First-principles data

Magnéli phase V4O7 / B3LYP / calculated least direct gap 2.32 eV [experimental value: band gap 0.15 eV]
zinc-blende CdSe / vdW-DF3-opt2 / calculated least direct gap 0.37 eV [experimental value: band gap 1.7 eV (sphalerite, 300 K, direct)]
monoclinic TlAsSe2 (P2_1/c, No. 14) / r2SCAN0 / calculated least direct gap 2.48 eV
orthorhombic Cu2ZnSiS4 (Pmn2_1, No. 31) / HSE06+D3 / calculated least direct gap 2.82 eV [experimental value: smallest direct gap 3.39 eV (wurtz-stannite, single crystal, E perpendicular to c, extrapolated to 0 K, piezoreflectance)]
orthorhombic Cs2HgSn3S8 (P2_12_12_1, No. 19), geometry: r2SCAN-rVV10 / PBEsol-1/2 / calculated least direct gap 2.35 eV [experimental value: band gap 2.72 eV (orthorhombic)]
CuAs2O4 (P42/mbc) / HSE06 / calculated least direct gap 3.62 eV
1T-PtS2, geometry: r2SCAN-rVV10 / B3LYP (remark: it relaxed far from the starting structure) / calculated least direct gap 1.99 eV
tetragonal CdMoTeO6 (P-42_1m, No. 113), geometry: r2SCAN-rVV10 / LC-ωPBE / calculated least direct gap 9.58 eV [experimental value: band gap 3.59 eV (tetragonal)]
hydroxyl topaz (Al2SiO4(OH)2) (Pnma, No. 62) / B3LYP / calculated least direct gap 7.75 eV
MnSiO3 clinopyroxene / r2SCAN+rVV10 / calculated least direct gap 2.62 eV
orthorhombic Sb2Se3 (Pnma, No. 62), geometry: r2SCAN-rVV10 / HSE06 with spin-orbit coupling / calculated least direct gap 1.33 eV [experimental value: smallest direct gap 1.17 eV (orthorhombic, 298 K)]
CsDyCdSe3 (Cmcm) / B3LYP (remark: 4f levels left out) / calculated least direct gap 3.27 eV [experimental value: band gap 2.51 eV (single crystal, (001) face)]
monoclinic Ba2CuTeO6 (C2/m, No. 12) / rev-vdW-DF2 / calculated least direct gap 0.70 eV
monoclinic Nb3Se5Cl7 (P2_1/m, No. 11) / SCAN / calculated least direct gap 1.37 eV [experimental value: band gap 1.49 eV (monoclinic, 300 K)]
LiClO4 (Pnma) / PBEsol / calculated least direct gap 5.97 eV
Gd2O3 (Ia-3) / revPBE+D3 / calculated least direct gap 3.31 eV [experimental value: Gd2O3 (C2/m): optical gap 5.1 eV (roughly, at an unstated temperature, by electron energy-loss spectroscopy, on a thinned polycrystal)]
orthorhombic Ba2HgS5 (Pnma, No. 62), geometry: r2SCAN-rVV10 / HISS / calculated least direct gap 3.13 eV
CsBiGeS4 (P21/c) / r2SCAN+D3 / calculated least direct gap 2.28 eV
orthorhombic Cs2CdSn3Se8 (P2_12_12_1, No. 19), geometry: r2SCAN-rVV10 / PBE0 / calculated least direct gap 2.67 eV [experimental value: band gap 2.16 eV (orthorhombic)]
marcasite-type OsP2 / r2SCANh / calculated least direct gap 1.80 eV
CsYZnSe3 (Cmcm), on the r2SCAN+rVV10 structure / an optimally tuned hybrid with spin-orbit coupling / calculated least direct gap 3.80 eV [experimental value: optical gap 2.29 eV (orthorhombic, (001) face)]
tetragonal RbPb2Br5 (I4/mcm, No. 140), geometry: r2SCAN-rVV10 / GLLB-SC / calculated least direct gap 5.12 eV [experimental value: optical gap 3.42 eV (polarized optical absorption edge)]
rhombohedral GaF3, using the r²SCAN-relaxed structure / r2SCAN0 / calculated least direct gap 9.17 eV [experimental value: band gap 9.8 eV]
NaCeP2Se6 (P21/c), on the r2SCAN+rVV10 structure / LAK / calculated least direct gap 0.83 eV